First-principles data

When Ti2Se (space group C2/m) is calculated with DFT (PBEsol), the volume is 17 Å³ per atom. Experiment gives Ti2Se (Pnnm) a volume of 16.46 Å³/atom (diffraction).
When the (10-10) facet of AgCuNiSn (space group R-3m) (5.0 Å thick) is calculated with DFT (LDA), the electron work function is 4.6 eV.
We ran DFT (r2SCAN) on V2Pd3 (space group Cmcm) and found that its volume is 14 Å³ per atom.
When Lu substituting for Y in LaY2Ir7Cu2 (space group C2/m) (1 in 6) is calculated with DFT (r2SCAN), the electronic DOS in a window of about ±0.4 eV centered on the Fermi energy is 0.677 states/eV per atom.
We ran PET-OMat-S+D3(BJ) (machine-learned potential) on a neutral Cu-on-Ga antisite defect (Cu_Ga) in CuHg2GaSe4 (space group I-42m) (32-atom cell, chemical potentials of the pure elements) and found that its formation energy is 1.5 eV.
When a neutral O-site vacancy (V_O) (3-fold site) in Li2NiCuO4 (space group P2/m) (simulation box of 32 atoms) is calculated with hybrid DFT (HSE06), the electronic DOS in a window of about ±0.4 eV centered on the Fermi energy is 0.053 states/eV per atom, the spin polarization ratio near the Fermi energy is -76.27 % and the largest atomic spin magnetic moment is 0.853 μB.
When a substitutional Zn impurity at the Fe site (Zn_Fe) in Heusler FeCo2Ge (space group Fm-3m) (1-in-8 replacement) is calculated with DFT (LDA), the electronic DOS in a window of about ±0.4 eV centered on the Fermi energy is 1.157 states/eV per atom, the spin polarization ratio near the Fermi energy is -62.08 %, the net spin magnetisation per cell is 37.61 μB and the largest atomic spin magnetic moment is 2.709 μB.
We ran DFT (r2SCAN) on the (110) facet of MnNiN2 (space group I-42d) (7.5 Å thick) and found that its electron work function is 5.0 eV.
We ran vdW-DF-cx on a neutral Ba vacancy (site 1 of 2) in Ba3Y2MoO9 (space group P-3m1) (30-atom cell) and found that its net spin magnetisation per cell is 2 μB and its largest atomic spin magnetic moment is 0.339 μB.
We ran DFT (LDA) on the (110) facet of Mn2FeAs (space group F-43m) (10.0 Å thick) (remark: doubtful: it includes the strain energy of another functional's geometry) and found that its surface energy σ is 2.1 J m⁻².
We ran SevenNet-l3i5+D3(BJ) (machine-learned potential) on a sheet of Ga2Te5 (space group Cmc21) (2 layers) and found that its energy of cleavage is 0.4 J m⁻².
We ran rVV10 on the (11-20) facet of Hf2ZrC2N (space group P3m1) (9.8 Å thick) and found that its electron work function is 3.7 eV.
We ran HSEsol on the (10-11) surface of Li6UO6 (space group R-3m) (10.3 Å film) and found that its electron affinity χ is 1.6 eV.
We ran r2SCAN+rVV10 on a neutral Te-site vacancy (V_Te) (site 3 of 3) in Cd3SeTe2 (space group P2) (24-atom cell, chemical potentials of the pure elements) (remark: doubtful: it includes the strain energy of another functional's geometry) and found that its formation energy is 2.8 eV.
When Zr3Ni4As2Sb2 (space group I-42m) is calculated with DFT (PBEsol), the theoretical electronic band gap is 0.5 eV.
We ran DFT (LDA) on Ba2Zn (space group I4/mcm) and found that its E_f is 0.0 eV per atom.